Calculated properties

Compound & Space group & System & Functional & Volume [Å³ per atom] & lab value \\
\hline
C3H9ClSi & P21/m & at 1 GPa & PET-OMat-S+D3(BJ) (machine-learned potential) & 9.9 & C3H9ClSi (P21/m) at ambient pressure: volume = 11.72 Å³/atom (157 K, diffraction) \\
V$_2$Al$_5$Fe & #65 & at 10 GPa & PET-OMat-S (machine-learned potential) & 13.3 & - \\
CoAu$_5$In$_2$Bi$_2$ & #156 & - & PET-OMat-S (machine-learned potential) & 22.4 & - \\
ordered Ba$_{0.5}$Sr$_{0.5}$In$_2$O$_4$ & #6 & at 4 GPa & PBEsol & 14.7 & - \\
Mg$_2$ScPd$_9$ & #166 & at 4 GPa & PBEsol & 16.2 & - \\
ordered AgSn$_{0.5}$Ge$_{0.5}$SiP$_3$ & #1 & P1 order with 57% unlike pairs & r2SCAN & 21.0 & - \\
Hf$_2$CrZn & #123 & - & MS-PBEl & 17.1 & - \\
WV$_2$SnS$_8$ & #10 & - & rVV10 & 19.7 & - \\
NbNi$_2$ & #227 & -1.6% biaxial strain in the (001) plane & PBEsol & 12.3 & - \\
ordered Cs$_{0.5}$K$_{0.5}$MgSb$_{0.75}$As$_{0.25}$ & #107 & - & HISS & 33.5 & - \\
C$_{20}$H$_{28}$Br$_2$O$_4$ & #14 & at 4 GPa & rVV10 & 7.9 & C20H28Br2O4 (P21/c) at ambient pressure: volume = 9.72 Å³/atom (100 K, diffraction) \\
BaSP$_2$O$_8$ & #12 & - & PBEsol & 13.1 & - \\